Task: estimate the r2SCAN result for Hf4N5 (space group I4/m).
Answer: formation energy -1.9 eV/atom

Q: What does r2SCAN give for pyrochlore neodymium ruthenate?
A: The formation energy is -2.4 eV/atom.

Q: What does r2SCAN give for CoErC2 (space group Amm2)?
A: The formation energy is -0.4 eV/atom.

Q: What does r2SCAN give for ZnTiN2 (space group Pna21)?
A: The formation energy is -1.1 eV/atom.

Task: estimate the r2SCAN+rVV10 result for Cu15MnLa16Sb32 (space group I-42m).
Answer: formation energy -0.8 eV/atom

Task: estimate the rev-vdW-DF2 result for orthorhombic palladium disulfide.
Answer: formation energy -0.3 eV/atom
In experiments on it, the formation enthalpy is -19.4 kcal/mol (298 K).

Task: estimate the r2SCAN result for Cu2CdO4 (space group I41/a).
Answer: formation energy -0.9 eV/atom

Q: What does r2SCAN+rVV10 give for Ir3La6Te (space group P21/m)?
A: The formation energy is -0.9 eV/atom.

Q: What does r2SCAN give for CoHf2As (space group P21/m)?
A: The formation energy is -0.8 eV/atom.

Task: estimate the r2SCAN+rVV10 result for calcium magnesium nitride (CaMg2N2) (space group P-3m1).
Answer: formation energy -1.0 eV/atom

Q: What does r2SCAN+rVV10 give for C4S2F12 (space group P21/c)?
A: The formation energy is -1.4 eV/atom.

Task: estimate the r2SCAN result for Hf48PN15 (space group R-3) (spin-restricted).
Answer: formation energy -1.0 eV/atom

Task: estimate the r2SCAN result for Zn6Ni6La6H (space group P-6) (spin-restricted).
Answer: formation energy -0.4 eV/atom

Q: What does r2SCAN give for Zr9O2N4 (space group P-3c1)?
A: The formation energy is -1.8 eV/atom.

Q: What does HSE06 give for PZT 40/60 (Pb5Zr2Ti3O15) (space group Amm2)?
A: The formation energy is -2.4 eV/atom.

Q: What does r2SCAN+rVV10 give for TaCa35N12Te18 (space group P1)?
A: The formation energy is -1.5 eV/atom.

Q: What does r2SCAN+rVV10 give for SnCdK2O4 (space group Pmn21)?
A: The formation energy is -1.6 eV/atom.

Q: What does r2SCAN give for ordered Mg0.2Zn0.8Se (space group I-4)?
A: The formation energy is -1.0 eV/atom.

Task: estimate the r2SCAN result for MoB (space group Pmma).
Answer: formation energy -0.1 eV/atom
When MoB (I41/amd) is measured, the formation enthalpy is -104 kJ/mol, or -0.538 eV per atom (at 298 K).

Task: estimate the vdW-DF3-opt2 result for InSiSe3 (space group P-31m).
Answer: formation energy -0.5 eV/atom

Task: estimate the r2SCAN result for NbB (space group P63/mmc).
Answer: formation energy -0.6 eV/atom

Task: estimate the r2SCAN result for In2TeS4 (space group I4/m).
Answer: formation energy -0.5 eV/atom

Q: What does r2SCANh give for Sn8HfPb7Te16 (space group P1)?
A: The formation energy is -0.4 eV/atom.

Q: What does r2SCAN give for Rh2GaGe2 (space group P-3m1)?
A: The formation energy is -0.4 eV/atom.